At the HSE06@PBE level, B1 rubidium bromide (external pressure of 1.5 GPa) shows a calculated Eg of 5.7 eV. In the lab, RbBr (rocksalt, Fm-3m) at ambient pressure shows a band gap of 7.4 eV.
According to GW (G0W0 from PBE), MgO (magnesium oxide) (Fm-3m) (-1% isotropic strain within the (111) plane) has a calculated Eg of 7.3 eV. Measurements on unstrained MgO (magnesia, Fm-3m) find a band gap of 7.8 eV.
According to PBEsol, Ir3Rh (Pm-3m) has a calculated Eg of 0.0 eV.
According to RPBE, GaBAs2 (P-4m2) (+2% isotropic strain within the (001) plane) has a calculated Eg of 0.6 eV.
At the PBE level, bcc Sn (Im-3m) shows a calculated Eg of 0.0 eV. As measured, Sn (α) has a band gap of 0.0 eV (0 K, direct).
According to HSE06@PBE, CaSnF6 (Fm-3m) (fixed CaPbF6 cell) has a calculated Eg of 7.7 eV.
According to PBEsol, InAl2N3 (I-4m2) (on the lattice of GaAl2N3) has a calculated Eg of 2.2 eV.
At the HSE06@PBE level, zinc-blende gallium phosphide (F-43m) (-0.5% isotropic strain within the (001) plane) shows a calculated Eg of 2.2 eV. As measured, GaP (F-43m) has a band gap of 2.25 eV (p-type).
At the HSE06+D3(BJ) level, chalcopyrite zinc tin arsenide shows a calculated Eg of 0.7 eV. In experiments on it, the band gap is 0.7 eV (polycrystal, thermal gap from Arrhenius slope of high-temperature conductivity).
At the SCAN level, cubic cesium germanium bromide shows a calculated Eg of 0.6 eV.
At the PBE+D3(BJ) level, BAl2As3 (P3m1) shows a calculated Eg of 0.4 eV.
According to HSE06@PBE, fluorite calcium fluoride ([001] axis strained uniaxially by +1%) has a calculated Eg of 9.4 eV. Measurements on unstrained CaF2 (fluorite, Fm-3m) find a band gap of 12.0 eV.
At the PBE level, ZB gallium arsenide ([110] axis strained uniaxially by -2.4%) shows a calculated Eg of 0.3 eV. Experiment gives unstrained GaAs (zincblende, F-43m) a band gap of 1.4 eV.
At the r2SCAN level, zinc-blende BeSe (F-43m) (at 8 GPa) shows a calculated Eg of 2.9 eV. As measured, BeSe (F-43m) at ambient pressure has a band gap of 4.0 eV.
According to PBE0, CsAu (cesium auride) (Pm-3m) has a calculated Eg of 1.8 eV. As measured, it has an optical gap of 2.6 eV (CsCl type, 298 K).
According to PBE0@PBE, fergusonite yttrium niobate (C2/c) has a calculated Eg of 6.3 eV. In experiments on YNbO4 (C2/c), the optical gap is 4.4 eV (at an unstated temperature, from Tauc plots of transmittance, on a single crystal).